Ta-Ir compound Ta₇Ir (space group Pm-3); OFR2; theoretical E_gap 0.00 eV
lanthanum lutetium niobium oxide (LaLuNb₂O₈) (space group Cm), +2% equibiaxial strain in (001); HISS; theoretical E_gap 4.92 eV
CuBS2 (space group I-42d); HSE06; theoretical E_gap 2.76 eV; vs experiment: band gap = 3.61 eV (powder, UV-Vis diffuse reflectance)
MoTiSiC₃ (space group P3m1); HSE06; theoretical E_gap 0.00 eV
MgTi2Cr (space group P4/mmm); HSE06; theoretical E_gap 0.00 eV
lanthanum chromium silicide (LaCrSi₂) (space group Cmcm); HSE06 (remark: not the ground state); theoretical E_gap 0.00 eV
Cd3Zn3S2Te4 (space group P3m1); CAM-B3LYP; theoretical E_gap 3.38 eV
ruthenium nitride (Ru₂N) (space group P6₃/mmc); r2SCAN+rVV10; theoretical E_gap 0.00 eV
rhodium gallium silicide (Rh₂GaSi₂) (space group C2/m); LDA; theoretical E_gap 0.00 eV
CsCl-type CoSi (space group Pm-3m), +1% uniaxial strain along [001]; HSE06; theoretical E_gap 0.00 eV
Sc2NS (space group R3m); HSE06; theoretical E_gap 0.00 eV
β-KrF₂, pressurized to 2 GPa; HSE06; theoretical E_gap 4.59 eV
silver indium telluride (AgInTe₂) (space group I-42d); GW (G0W0 from HSE06); theoretical E_gap 1.09 eV; vs experiment: band gap = 0.97 eV (chalcopyrite, 300 K)
In₃BN₂P₂ (space group P-4m2); LAK; theoretical E_gap 0.00 eV
potassium gallium silicide (KGaSi) (space group P6₃/mmc); HSE12s; theoretical E_gap 0.64 eV
lanthanum gold selenide (LaAuSe₂) (space group Pnnm), (010)-plane biaxial strain: -4.5%, cell clamped out of plane; PBEsol; theoretical E_gap 0.96 eV